Calculated properties

Crystal	Space group	Case	observed	Functional	Remark	Result
MoCs2I6	P-3m1	-	-	SevenNet-0 (machine-learned potential)	-	lowest zone-center optical phonon frequency (negative if imaginary) 21.66 cm⁻¹
Mg7Se5Te2	R3m	[11-20] axis strained uniaxially by -1%	-	mBEEF	-	computed energy band gap 2.54 eV
Tl2AgMnTe4	I-42m	-	-	DFT (PBEsol)	-	lowest zone-center optical phonon frequency (negative if imaginary) 27.03 cm⁻¹
MnPt3	P4/mmm	+2.4% biaxial strain in the (001) plane	unstrained MnPt3 (Pm-3m): ordered moment = 3.6 μB (for Mn, 77 K, neutron diffraction with magnetization)	DFT (PBEsol)	-	D(E) averaged from about 0.4 eV below to about 0.4 eV above EF 0.910 states/eV per atom; largest single-site spin moment (m_max) 3.313 μB; average in-plane normal stress (+ tensile, − compressive) 6.930 GPa
Ga2Ni3IrMn2	P-4m2	-	-	r2SCAN meta-GGA	-	crystal density 10.20 g/cm³; nearest-neighbor distance averaged over all atoms 2.528 angstrom; cell parameter a 3.971 angstrom; lattice constant c 6.377 angstrom; ⟨dNN⟩ (Ni site, 8-fold coordination) 2.536 angstrom
TiSiC2	P6_3mc	[11-20] axis strained uniaxially by -1.5%	-	r2SCAN meta-GGA	-	average transverse strain 0.331 %
AgSbS16F6	C2/c	at 1 GPa	-	DD-r²SCANH	-	computed energy band gap 4.29 eV
Ac2SeTeF2	P-3m1	-	-	DFT (PBEsol)	-	electron band mass 0.30 m_e
Na2BeGeS4	I-4	-	-	HSE06 hybrid DFT	-	formation energy from the elements -0.97 eV atom⁻¹
Au3Ni4	C2/m	on the lattice of Rh3Ni4	-	mBEEF	-	D(E) averaged from about 0.2 eV below to about 0.2 eV above EF 0.864 states/eV per atom; spin polarization around the Fermi energy -65.06 %; largest single-site spin moment (m_max) 0.680 μB
Sn6CuCo	R-3	-	-	DFT-LDA	-	volume 22.1 Å³ per atom
Co3V	P6_3/mmc	-3% equibiaxial strain in (0001)	-	HSE06 hybrid DFT	doubtful: the average over energy may be far from the value at the Fermi level itself, and can even change the other way	D(E) averaged from about 0.4 eV below to about 0.4 eV above EF 0.337 states/eV per atom
Ru2As3P	Pm	-	-	HSE06 hybrid DFT	-	strong-absorption onset (α = 10 μm⁻¹) 1.863 eV; reflectance at 589 nm 45.32 %; optical constant n at 589 nm 4.895; optical constant k at λ = 589 nm 1.029; optical constant n at 193 nm 2.157; optical constant k at λ = 193 nm 3.180
NiMgN	P4/mmm	-	-	DFT (PBEsol)	-	elastic tensor component C33 609.1 GPa; elastic tensor component C44 48.60 GPa; Voigt-Reuss-Hill Poisson ratio ν_VRH 0.275; longitudinal acoustic velocity (polycrystalline average) 7.126 km/s; polycrystalline transverse sound velocity 3.970 km/s; Debye temperature derived from elastic moduli 585.3 K
Ni3Te4	C2/m	-	-	r2SCAN meta-GGA	-	crystal density 8.005 g/cm³; nearest-neighbor distance averaged over all atoms 2.607 angstrom; cell parameter a 12.65 angstrom; unit cell dimension b 3.956 angstrom; lattice constant c 6.713 angstrom; ∠(a, c) of the conventional cell 122.0 deg
vacancy-ordered double perovskite Rb2SeBr6	-	+2.4% strain along [111], no Poisson relaxation	-	r2SCAN meta-GGA	doubtful	mh* (harmonic average over directions) 1.173 m_e
VCo4Ge	Pmc2_1	-	-	DFT (PBEsol)	doubtful: the cells may differ in a second way, such as a distortion that only some of them made, so their differences needn't come from the stated change	net magnetic moment μ 0.20 μB per atom
Sn2CoLi4S7	C2	-	-	r2SCAN meta-GGA	-	volume 21.5 Å³ per atom
ZrGeSi4N8	I-4	-	-	DFT (PBEsol)	doubtful	mh* (harmonic average over directions) 2.083 m_e
In3AlP3As	Cm	-	-	HSE06@PBE	-	computed energy band gap 1.59 eV
BiRuSr2O6	Fm-3m	-	-	r2SCAN meta-GGA	-	electron band mass 1.74 m_e
WTa2Ge2	P4/mbm	-1.5% equibiaxial strain in (001)	-	mBEEF	-	computed energy band gap 0.00 eV
C3Ge3Si2	R3m	-	-	GFN1-xTB (tight binding)	-	volume 15.5 Å³ per atom
Cm3CdO4	R-3m	-	-	DFT (PBEsol)	-	volume 14.7 Å³ per atom